Crystal; Symmetry; System; Theory; Remark; Result; experiment
(010) monoclinic HfY₂MgO₆ surface; P2₁/c, no. 14; 11.3 Å thick; HSE06; -; valence band maximum below the vacuum level 6.80 eV; -
PuPd2Si2; I4/mmm; (100) surface, 4.0 Å film; PBEsol; not the ground state; net magnetization 1.05 μB/atom; -
monoclinic LaAcS₄; Cm, no. 8; -; PBEsol; -; "transverse elastic wave velocity in the polycrystal 2.148 km/s; elastic-constant Debye temperature TD 242.2 K"; -
(100) tetragonal InCu₃Se₄ surface; I4̄2m, no. 121; 11.2 Å thick; r²SCAN+D4; -; work function 5.18 eV; -
YWN2; Pnma; (001) surface, 10.4 Å film; vdW-DF; doubtful: it includes the strain energy of another functional's geometry; surface energy σ 2.23 J/m²; -
(001) tetragonal RuGeSi surface; P4/nmm, no. 129; 5.4 Å thick; PBEsol; -; work function 4.93 eV; -
monoclinic Nb₆C₅; -; bismuth on the niobium site (Bi_Nb) (site 2 of 2), 1/18 substitution; r²SCAN; -; ΔE_sub 7.01 eV; -
trigonal WTaSSe₃; P3̄m1, no. 164; neutral sulfur vacancy (V_S), 36-atom supercell, elemental reference states; r²SCAN+rVV10; -; formation enthalpy 4.09 eV; -
trigonal ordered InP₀.₅Sb₀.₅; P3m1, no. 156; -; rev-vdW-DF2; -; density of states within about 0.4 eV of the Fermi energy 0.081 states/eV per atom; -
cubic ordered Cd₀.₅Zn₀.₅S; F4̄3m, no. 216; neutral sulfur interstitial (Sᵢ), 32-atom supercell, elemental reference states; OFR2; doubtful: it includes the strain energy of another functional's geometry; formation enthalpy 1.39 eV; -
tetragonal ordered Mg₀.₅Cd₀.₅Se; P4̄m2, no. 115; antimony on the selenium site (Sb_Se), 1/16 substitution; LDA; -; "calculated largest gap near EF 0.775 eV; calculated gap between the highest occupied and lowest unoccupied levels 0.000 eV"; -
TiAgIn; P63/mmc; -; HSE06; doubtful: it includes the strain energy of another functional's geometry; ΔHf -0.02 eV per atom; -
monoclinic Bi₂Y₆Sb₃Te; C2/m, no. 12; neutral yttrium interstitial (Yᵢ), cell size N_atoms = 36; PBEsol; -; density of states within about 0.4 eV of the Fermi energy 0.379 states/eV per atom; -
tetragonal Al₂CoS₄; I4₁/amd, no. 141; mercury on the aluminum site (Hg_Al), 1/8 substitution; HISS; "not the ground state; doubtful: the moment doesn't fit the electron count, so bands are partly filled on this k-mesh"; "calculated largest gap near EF 1.312 eV; calculated gap between the highest occupied and lowest unoccupied levels 0.000 eV; total magnetic moment per cell 12 μ_B; largest on-site spin moment 2.613 μ_B"; -
GdPd2Si; Pnma; (100) surface, 3.7 Å film; r²SCAN; -; calculated band-gap energy 0.00 eV; -
(001) monoclinic InIrO₄ surface; P2/c, no. 13; 5.3 Å thick; HISS+SOC; doubtful; calculated band-gap energy 2.19 eV; -
LaRhP; P63/mmc; -; r²SCAN-L; -; density of states within about 0.4 eV of the Fermi energy 0.796 states/eV per atom; -
corundum-type V2O3; R-3c; -; HISS; doubtful; calculated band-gap energy 2.10 eV; V2O3 (C2/c): band gap = 0.6 eV (at an unstated temperature)
CaZn2Sn2; Fmmm; -; MACE-MPA-0 (machine-learned potential); -; volume 24.0 A^3/atom; -
monoclinic Al₃Ta₂Hf₄C₃; C2/c, no. 15; neutral aluminum vacancy (V_Al) (8-fold site), 24-atom supercell, elemental reference states; SevenNet-0 (machine-learned potential); -; formation enthalpy 1.81 eV; -
(101̄0) hexagonal SnMn surface; P6/mmm, no. 191; 7.7 Å thick; r²SCAN; -; work function 4.35 eV; -
HfZr3CN3; P4mm; (110) surface, 6.9 Å film; PET-OMat-S (machine-learned potential); -; surface energy σ 1.26 J/m²; -
tetragonal HgCd₂MgTe₄; I4̄, no. 82; arsenic on the tellurium site (As_Te), 1/16 substitution; r²SCAN; doubtful; "total magnetic moment per cell 0.250 μ_B; largest on-site spin moment 0.060 μ_B"; -
cubic FeLaBa₂O₆; Fm3̄m, no. 225; -; PBEsol+SOC; not the ground state; "largest on-site spin moment 2.387 μ_B; maximum absolute local orbital moment 0.005 μ_B"; -
rhombohedral BC₂V₆; R3̄, no. 148; -; PBEsol; -; "density of states within about 0.4 eV of the Fermi energy 0.740 states/eV per atom; CV₂–BV₂ mixing energy (P3̄m1 endmembers as reference) 3.987 meV atom⁻¹"; -
TlCu3Se2; -; (100) film, about 14 Å thick, with S for the outermost Se; HSE12s; -; calculated direct band gap 1.128 eV; -
SnHgS2; P-3m1; -; PBEsol; -; "modulus of rigidity (Hill average) 13.86 GPa; polycrystalline Young's modulus (Hill) 34.77 GPa; elastic tensor component C11 84.66 GPa; elastic tensor component C12 23.48 GPa; elastic tensor component C13 7.59 GPa; elastic tensor component C33 20.19 GPa"; -
rhombohedral Ag₃K₃As₂; R3̄m, no. 166; -; HSE06; -; ΔHf -0.41 eV per atom; -
monoclinic ZnAl₃Au₂Sc₃; Cm, no. 8; -; optB86b-vdW; doubtful: it includes the strain energy of another functional's geometry; ΔHf -0.65 eV per atom; -
LaRhNiSi2; I-4m2; (100) surface, 8.1 Å film; r²SCAN; -; work function 3.96 eV; -
tetragonal ZrYN₂; P4/mmm, no. 123; neutral zirconium on the yttrium site (Zr_Y), 32-atom supercell, elemental reference states; HSE06; doubtful: it includes the strain energy of another functional's geometry; formation enthalpy -0.17 eV; -
Hf2TaRu; P4/mmm; -; HSE06; -; calculated band-gap energy 0.00 eV; -